Formula; Symmetry; Case; Method; Remark; Result; measured
tetragonal lead titanate; -; biaxially strained by +1.2% in the (100) plane; PBE; -; volume 14 Å³ per atom; unstrained PbTiO3 (P4mm): volume = 12.68 Å³/atom (298 K, diffraction)
InTe (indium monotelluride); P63/mmc; uniaxial strain ε = +0.8% along [11-20]; LDA; -; "energy relative to the unstrained cell 0.333 meV/atom; uniaxial stress, positive in tension 0.392 GPa"; -
W5S6Se4; Cm; biaxially strained by -2.4% in the (001) plane; LDA; -; hole mass (harmonic mean over directions) 0.751 m_e; -
Li4Cl3Br; C2/m; biaxially strained by +3% in the (001) plane; GW (G0W0 from PBEsol); -; calculated smallest direct gap 7.863 eV; -
ZrHfSe4; P-4m2; 0.5 GPa; PBEsol; -; "lattice constant a 4.565 Å; lattice constant c 6.612 Å; density 7.056 g/cm³; mean distance to the nearest neighbour 2.657 Å; mean distance from the Hf site to its 8 nearest neighbours 2.824 Å"; -
Cs2Ni3HfF12; R-3m; -; PBE+U; -; volume 17 Å³ per atom; -
WMo3N4; P63mc; -; LDA; -; density of states within about 0.4 eV of the Fermi level 0.393 states/eV per atom; -
WMoRu5Ir; Amm2; [100]–[001] shear strain: +3.6%; r²SCAN; -; calculated band gap 0.0 eV; -
Co (cobalt); Fm-3m; in the ferromagnetic phase; RPBE; -; volume 11 Å³ per atom; Co (Fm-3m): volume = 11.13 Å³/atom (diffraction)
AuGa2; P-3m1; -; PBEsol; -; "density 10.76 g/cm³; mean distance to the nearest neighbour 2.670 Å; lattice constant a 3.182 Å; lattice constant c 5.921 Å; mean distance from the Ga site to its 12 nearest neighbours 2.946 Å"; -
nickeline (nickel arsenide); P63/mmc; biaxially strained by -1% in the (0001) plane; MACE-MPA-0 (machine-learned potential); -; lowest optical phonon at the zone centre (negative if imaginary) 101.1 cm⁻¹; -
3C-SiC; F-43m; +0.75% uniaxial strain along [110]; GFN1-xTB (tight binding); -; "hole mass (harmonic mean over directions) 0.724 m_e; energy relative to the unstrained cell 0.688 meV/atom; uniaxial stress, positive in tension 2.608 GPa"; unstrained SiC (3C, F-43m): hole mass = 0.45 m_e
Sc2TaNbO8; P2; uniaxial strain ε = -1.2% along [100]; LDA; -; volume 11 Å³ per atom; -
Bi2S3 (bismuth sulfide); -; nanosheet; PBE; -; hole mass (harmonic mean over directions) 1.021 m_e; -
bixbyite vanadium sesquioxide; -; -; WC; -; calculated band gap 0.0 eV; V2O3 (monoclinic, C2/c): optical gap = 0.66 eV (low-temperature insulating phase)
Ni3Cu3Sn2; Pmm2; -; r2SCAN+rVV10; doubtful: it includes the strain energy of another functional's geometry; formation energy -0.1 eV per atom; -